Computed values

With PBE, we obtain for orthorhombic ordered Zr0.25Ti0.75S2 (Cmmm) a ρ_calc of 3.280 g/cm^3, an average nearest-neighbour interatomic distance of 2.392 angstrom, a cell parameter a of 8.432 angstrom, a lattice parameter b of 8.434 angstrom, a cell parameter along the c axis of 6.994 angstrom and an average distance from the S site to its 3 nearest neighbors of 2.461 angstrom.

Calculations on trigonal Ni2NBr (P3m1) (at 10 GPa) with PBEsol yield a dilatation ΔV/V of -7.082 %.

With PET-MAD-S 1.6 (machine-learned potential), we obtain for orthorhombic K2AuAs (Cmcm) ((001) biaxial strain, ε = +2%) an average volume per atom of 30.1 Å^3/atom.

With PBE, we obtain for monoclinic GeC (germanium carbide) (Cm) (+1.2% strain applied along the [010] axis) a DOS near EF (about ±0.2 eV) of 0.162 states/eV per atom, a strain energy Es of 1.658 meV atom⁻¹ and an applied uniaxial stress (σ > 0 for tension) of 3.415 GPa.

Calculations on KLaTi2O6 (P4/mmm) (+2% biaxial strain in the (001) plane) with PET-OMAD-S (machine-learned potential) yield a strain energy Es of 10.36 meV atom⁻¹ and a mean biaxial stress (tension positive) of 6.465 GPa.

Experiment gives AlCu (C2/m) a volume of 14.03 Å³/atom (diffraction). With EAM (force field), we obtain for η2-AlCu (initialized in the P-1 phase) (remark: doubtful: it relaxed to a cell whose proportions differ from the given one's by over 8%) an average volume per atom of 13.4 Å^3/atom.

With r2SCAN, we obtain for monoclinic NaLiSn4As4 (P2/m) (biaxially strained by +1.6% in the (001) plane, cell otherwise fixed) an average nearest-neighbour interatomic distance of 2.765 angstrom, a minimum first-shell distance around As of 2.700 angstrom and a maximum first-shell bond length around arsenic of 3.056 angstrom.

Calculations on trigonal SnSi5C6 (P3m1) (uniaxial [0001] strain of +2%, laterally clamped) with PBE yield an average nearest-neighbour interatomic distance of 1.932 angstrom, a minimum first-shell distance around Sn of 2.073 angstrom and a maximum first-shell bond length around tin of 2.260 angstrom.